With r²SCAN, harmonic, we obtain for orthorhombic ScTi₄N₅ (Immm) a minimum optical phonon frequency at q = 0 (r2SCAN, imaginary given as negative) of 164 cm^-1, a maximum Γ-point phonon frequency ω_max (r²SCAN, no non-analytic term correction) of 619 cm^-1, a r2SCAN frequency of the softest cell-doubling mode (imaginary shown as negative) of 94 cm^-1, a max. imag. phonon freq. (r2SCAN, listed as negative, 0 if none) of 0 cm^-1, a maximum phonon energy ħω_max (r²SCAN) of 668 cm^-1 and a ⟨ωph⟩ (r2SCAN) of 394 cm^-1.

Calculations on the rhombohedral Mn₃CoSi₄ (112̄0) surface (R3) with r2SCAN meta-GGA yield an E_surf of 1.75 J/m².

With MPB, on r²SCAN with the gap of HSE06, we obtain for kesterite AgCuZnSnSe₄ a minimum waveguide pitch (two guides, λ = 1550 nm) of 1164 nm.

With r²SCAN+rVV10, we obtain for L12-ordered AgAu₃ a V/N of 17.1 Å³/atom.

With r2SCAN meta-GGA, we obtain for hexagonal LaGaBi₂ (P6/mmm) a rigidity modulus of 32 GPa and an E of 81 GPa.

With r²SCAN+rVV10, we obtain for triclinic Tl₂Te₃O₇ (P1̄) a phonon mean free path at which the normalized cumulative κL reaches 0.5 (BTE with r2SCAN, T = 300 K) of 3.2 nm and a relative weight of four-phonon processes in the scattering of heat-conducting phonons at 300 K (r2SCAN Boltzmann transport) of 16.9 %.

With derived from AMSET without the carriers' screening of phonons (r²SCAN's bands fitted to HSE06's, with spin-orbit coupling), and from the phonons' Boltzmann equation (r²SCAN), we obtain for monoclinic Cu2SiS3 (Cc) a figure of merit zT at 600 K and optimal hole doping, with κl scaled from its 300 K value of 0.447.

With r²SCAN+rVV10, we obtain for the orthorhombic CaGa (010) surface (Cmcm) a work function Φ of 2.79 eV.

Calculations on the monoclinic U₂NiGe₂ (112̄) surface (C2/m) with r2SCAN meta-GGA yield a work function Φ of 3.61 eV.

Calculations on tetragonal KGa₃ (I4̄m2) with r2SCAN meta-GGA yield a net magnetization of 0.00 μB per atom.

With r2SCAN meta-GGA, we obtain for orthorhombic YFe₁₀Si₂ (Immm) a maximum local moment m_max of 2.85 μB, a magnetic polarization J of 1.68 T, an abs((N_↑ − N_↓)/(N_↑ + N_↓)) at EF of 32 % and an energy of the lowest non-ferromagnetic order relative to the ferromagnetic state of 169 meV per magnetic atom. When YFe10Si2 (ThMn12 type, I4/mmm) is measured, the saturation moment per atom is 1.082 μB (77 K).

With r²SCAN with the gap of HSE06, with independent particles, we obtain for orthorhombic Sc₂Mo₃O₁₂ (Pbcn) a thin-film extinction coefficient (k) at λ = 193 nm of 1.29 and a film refractive index at 193 nm of 2.30.

With time-dependent r²SCAN, we obtain for In4SeS5 (Pmmn) a position of the main maximum of −Im(1/ε) in TD-DFT of 16.4 eV.

Calculations on wolframite-type ZnMoO₄ with r²SCANh (remark: without LO-TO splitting) yield an ω_max(Γ) of 905 cm^-1. As measured, it has a highest zone-centre phonon of 878 cm⁻¹ (powder, FT-Raman).

Calculations on Zr3Tc2Ga (P4/mmm) with r²SCAN, with independent particles yield a thin-film extinction coefficient (k) at λ = 365 nm of 3.45 and a film refractive index at 365 nm of 3.39.

Calculations on Sr2Pt3 (Cmce) with r2SCAN meta-GGA yield a rigidity modulus of 35 GPa and an E of 93 GPa.

With HSE06 with independent particles, at long wavelengths, we obtain for Sr2AmZrO6 (P4/mmm) a zero-frequency IPA birefringence from the HSE06 band structure of 0.049 and a long-wavelength refractive index (HSE06-IPA) of 1.98.

Calculations on the (10-2) surface of BaPd2S4 (P21/m) with r2SCAN meta-GGA (remark: perhaps lowered by a distortion) yield an E_surf of 0.36 J/m².

Calculations on trigonal Ag₃In₂ (P3̄m1) with r2SCAN meta-GGA yield a calculated density of 8.69 g/cc, a formation energy with respect to competing phases of 21 meV atom⁻¹, a cohesive energy per atom of 2.71 eV atom⁻¹ and a DOS(EF) of 0.25 per eV per atom.

Calculations on Ca2SnO4 (Pbam) with HSE06, of the electrons alone, at long wavelengths yield an optical anisotropy Δn of 0.055 and an optical index n of 1.865.

Calculations on orthorhombic HoPdGa (Pnma) with GGA-PBEsol yield a calculated density of 10.09 g/cc and a DOS(EF) of 0.54 per eV per atom.

Calculations on L13 Pt₃Cu with r2SCAN meta-GGA yield a V/N of 14.5 Å³/atom.

With r2SCAN meta-GGA, we obtain for tetragonal Y₂SiTe (I4₁/amd) (temperature: 300) (remark: without scattering by electrons; metallic, and in good metals electrons carry most of the heat; the lattice part leaves out scattering by electrons, so may be too high) a phonon thermal conductivity κph in the direction where it is highest, from the Boltzmann equation with r2SCAN at 300 K of 12.86 W/(m·K), a r2SCAN-BTE orientationally averaged lattice thermal conductivity at 300 K in the isotopically pure limit of 11.82 W/(m·K), a κ_lat along the a axis at 300 K from the phonon Boltzmann equation in r2SCAN of 12.86 W/(m·K), a lattice thermal cond. κ_latt ∥ b (T = 300 K, r2SCAN, Boltzmann eq.) of 12.86 W/(m·K) and a r2SCAN BTE lattice thermal conductivity along c at 300 K of 8.80 W/(m·K).

With r2SCAN meta-GGA, we obtain for orthorhombic PrAgZn (Imm2) a resistivity ρ at 300 K of 63.1 μΩ-cm.